alpha-La2S3: theory against experiment

Density
- experiment: 4.9 g/cm³ (α, pycnometry)
- experiment: 4.93 g/cm³ (type A)
- experiment: 5 g/cm³ (orthorhombic)
- calculated, HSE06 hybrid DFT: 4.97 g/cm³
- calculated, HSE06+D3: 5.2 g/cm³
- calculated, r2SCAN+rVV10: 4.98 g/cm³
- calculated, DFT-LDA: 5.271 g/cm³
- calculated, r2SCAN meta-GGA: 4.91 g/cm³
- calculated, DFT (PBE): 4.92 g/cm³
- calculated, r2SCAN+D4: 4.97 g/cm³

Debye temperature
- experiment: 317 K (α)
- calculated, r2SCAN+rVV10: 309 K
- calculated, AM05: 303 K
- calculated, PBE0: 305 K
- calculated, r2SCAN+D3: 308 K
- calculated, optB86b-vdW: 306 K
- calculated, DFT (PBE): 289 K
- calculated, RPBE: 270 K
- calculated, DFT-LDA: 319 K
- calculated, r2SCAN+D4: 305 K
- calculated, HSE06 hybrid DFT: 304 K
- calculated, DFT (PBEsol): 309 K
- calculated, r2SCAN0: 310 K
- calculated, r2SCAN meta-GGA: 300 K
- calculated, HSE06+D3: 327 K

Volume
- experiment: 25.78 Å³/atom (diffraction)
- calculated, r2SCAN meta-GGA: 25.27 Å³/atom
- calculated, HISS: 25.01 Å³/atom
- calculated, PBE0: 25.01 Å³/atom
- calculated, BLYP: 26.73 Å³/atom
- calculated, vdW-DF3-opt2: 24.58 Å³/atom
- calculated, HSE06 hybrid DFT: 24.99 Å³/atom
- calculated, optB86b-vdW: 24.64 Å³/atom
- calculated, r2SCAN+rVV10: 24.95 Å³/atom
- calculated, HSE06+D3: 23.87 Å³/atom
- calculated, DFT (PBEsol): 24.11 Å³/atom
- calculated, DFT (PBE): 25.22 Å³/atom
- calculated, vdW-DF-cx: 24.29 Å³/atom
- calculated, DFT-LDA: 23.57 Å³/atom
- calculated, revPBE+D3: 24.06 Å³/atom

Formation energy
- experiment: -1184 kJ/mol, or -2.454 eV per atom (formation enthalpy)
- calculated, vdW-DF3-opt2: -2.325 eV/atom
- calculated, optB86b-vdW: -2.325 eV/atom
- calculated, r2SCAN0: -2.67 eV/atom
- calculated, optB88-vdW: -2.377 eV/atom
- calculated, PBE0: -2.474 eV/atom
- calculated, DFT (PBEsol): -2.254 eV/atom
- calculated, r2SCAN meta-GGA: -2.517 eV/atom
- calculated, HSE06 hybrid DFT: -2.437 eV/atom
- calculated, revPBE: -2.138 eV/atom
- calculated, DFT (PBE): -2.207 eV/atom
- calculated, rev-vdW-DF2: -2.321 eV/atom
- calculated, PBE+D3: -2.299 eV/atom
- calculated, MACE-MPA-0 (machine-learned potential): -2.21 eV/atom
- calculated, DFT-LDA: -2.353 eV/atom